How well do first-principles methods describe PbBi6Te10 (R-3m)?

### Lattice constant c
| source | value | notes |
|---|---|---|
| expt. | 102.538 Å | powder X-ray diffraction |
| expt. | 102.54 Å | diffraction |
| PBE+D3(BJ) | 101.7 Å | calculated |